{"compound": "beta-Ge3N4", "space_group": "P63/m", "system": "relaxed from P63/m", "method": "MACE-MPA-0 (machine-learned potential)", "volume [Å^3/atom]": 12.7}
{"compound": "B2AsSb", "space_group": "P3m1", "method": "DFT-PBE", "computed min. direct gap [eV]": 1.008}
{"compound": "Cs2NaLuCl6 double perovskite", "space_group": "Fm-3m", "method": "DFT-PBE", "density [g/cc]": 3.541, "mean nearest-neighbour (NN) spacing [Å]": 2.867, "lattice parameter a [Å]": 10.83, "average Lu-site bond length (6 nearest neighbors) [Å]": 2.600, "lab value": "a = 10.655 Å (elpasolite (cubic K2NaAlF6 type), powder X-ray diffraction)"}
{"compound": "LaOs3Sn2", "space_group": "P6/mmm", "method": "PET-OMat-S (machine-learned potential)", "Hill-averaged shear modulus GH [GPa]": 54.32, "polycrystalline Young's modulus (Hill) [GPa]": 146.2, "C11 [GPa]": 200.0, "C12 [GPa]": 133.8, "C13 [GPa]": 114.1, "C33 [GPa]": 321.6}
{"compound": "LiYFeF6", "space_group": "Cc", "method": "PBE+U", "volume [Å^3/atom]": 13.0}
{"compound": "Dy2FeSi2", "space_group": "C2/m", "method": "DFT-PBE", "remark": "4f levels left out", "computed Eg sampled on the k-grid (possibly larger than the full-zone gap, set to 0 when less than 0.1 eV) [eV]": 0.00}
{"compound": "CsSr2AsCl2", "space_group": "P-6m2", "system": "shear strain of +1.5% between the [0001] and [1-100] directions", "method": "MACE-MPA-0 (machine-learned potential)", "total energy per atom referenced to zero strain [meV per atom]": 0.188, "τ [GPa]": 0.113}
{"compound": "rutile CoF2", "system": "(001) biaxial strain, ε∥ = -4.5%, ε⊥ = 0", "method": "DFT-PBE", "remark": "doubtful: the run may have ended in a false, metastable or unconverged electronic or spin state", "maximum atom-resolved spin moment [Bohr magnetons]": 2.515, "lab value": "unstrained CoF2 (rutile, P42/mnm): ordered moment = 2.57 μB (powder, for Co, neutron diffraction)"}
{"compound": "CrTiCN", "space_group": "R3m", "system": "-3% (0001) biaxial strain", "method": "DFT (r2SCAN)", "remark": "doubtful", "magnetic moment [μ_B/atom]": 0.56}
{"compound": "gamma-Y2Si2O7", "space_group": "P21/c", "method": "r²SCAN+rVV10", "Hill-averaged shear modulus GH [GPa]": 65.55, "polycrystalline Young's modulus (Hill) [GPa]": 170.9, "relative energy E_rel (reference: P21/m structure) [meV per atom]": -4.19, "polycrystalline Poisson's ratio ν (Hill average)": 0.304, "polycrystalline P-wave velocity [km/s]": 7.549, "lab value": "shear modulus = 61 GPa (γ, ceramic), Young's modulus = 155 GPa (γ, ceramic), Poisson's ratio = 0.27 (γ, ceramic)"}
{"compound": "AuCuSnBi", "space_group": "P3m1", "system": "-1% (11-20) biaxial strain", "method": "DFT-PBE", "remark": "without LO-TO splitting", "maximum zone-center phonon frequency (no LO-TO splitting) [cm⁻¹]": 190}
{"compound": "Zr3Si3N8", "space_group": "Pm", "method": "MACE-MPA-0 (machine-learned potential)", "E_form [eV per atom]": -1.10}
{"compound": "rutile TiO2", "system": "uniaxial [001] strain of +1.2%", "method": "DFT-PBE", "remark": "without LO-TO splitting", "maximum zone-center phonon frequency (no LO-TO splitting) [cm⁻¹]": 768, "lab value": "unstrained TiO2 (rutile, P42/mnm): highest zone-centre phonon = 826 cm⁻¹ (B2g, highest Raman-active mode)"}
{"compound": "HfTa2Nb2C5", "space_group": "R3m", "method": "DFT (r2SCAN)", "volume [Å^3/atom]": 11.4}
{"compound": "Pt7Si4", "space_group": "Imm2", "method": "optB88-vdW", "volume [Å^3/atom]": 15.3}
{"compound": "Ge8SSe3Te4", "space_group": "Pm", "method": "GLLB-SC", "computed min. direct gap [eV]": 0.732}